Computed values

K5 Li1 Se3 [#189] / r2SCAN (remark: doubtful) / hole mass (harmonic mean over directions) 2.481 m_e
Al3 Co1 Ni2 [#123], [100]–[001] shear strain: +2.25% / PBEsol / density of states within about 0.2 eV of the Fermi level 0.486 states/eV per atom / energy relative to the unstrained cell 2.551 meV/atom / shear stress 3.089 GPa
Al1 As1 Ga1 N1 [#156] / LDA / calculated band gap 0.00 eV
Re1 Se2 Te2 W1 [#187] / PBE / density of states within about 0.2 eV of the Fermi level 0.465 states/eV per atom / largest spin moment on one atom 0.003 μB
rock-salt MgS [Fm-3m] / PBE / static dielectric constant 16.0; vs experimental value: static permittivity 11 (rock salt)
ordered SrZr0.5Ti0.5O3 [#87] / rigid-ion Morse (force field) / volume 13.1 Å³/atom
Mg7La [P4/mmm], -1% biaxial strain in the (001) plane / PBE+SOC (remark: doubtful: it includes the strain energy of another functional's geometry) / energy relative to the unstrained cell 2.083 meV/atom
alpha-Sn [Fd-3m] / PBEsol / density 5.664 g/cm³ / mean distance to the nearest neighbour 2.828 Å / lattice constant a 6.530 Å / mean distance from the Sn site to its 4 nearest neighbours 2.828 Å; vs experimental value: density 5.8 g/cm³ (grey, cubic, 298 K), a = 6.491 Å (cubic (FCC lattice))
ordered W0.5Mo0.5S0.5Se1.5 [#156], [1-100]–[11-20] shear strain: +3% / GW (G0W0@LDA) (remark: doubtful) / calculated band gap 0.71 eV
ordered ScAsSe0.5S1.5Te, atomically thin sheet / HSE06 / calculated smallest direct gap 1.772 eV
Cd3 S4 Se2 Zn3 [#156], -2% biaxial strain parallel to (0001) / PBE / lattice constant a 3.993 Å / lattice constant c 20.49 Å / density 4.811 g/cm³ / mean distance to the nearest neighbour 2.439 Å / shortest distance from Zn to its first shell of neighbours 2.344 Å / longest distance from Zn to its first shell of neighbours 2.469 Å
ordered Mg0.75Zn0.25O [#221], ε_biax = +2% in the (001) plane, all other strains zero / LDA (remark: doubtful; without LO-TO splitting) / highest zone-center phonon frequency 518 cm-1
Ag2 Cu19 Ni7 [#123] / PBE / largest spin moment on one atom 0.000 μB
PbSnSSe [Pmm2], +3.6% shear strain between [100] and [010] / LDA / calculated band gap 0.00 eV
columbite TiO2 / PET-MAD-S 1.6 (machine-learned potential) / volume 10.2 Å³/atom; vs experimental value: TiO2 (P42/mnm): volume 10.39 Å³/atom (diffraction)
Ag2 Cu1 Ni3 Sn2 [#25] / r2SCAN (remark: doubtful: it includes the strain energy of another functional's geometry) / formation energy 0.03 eV/atom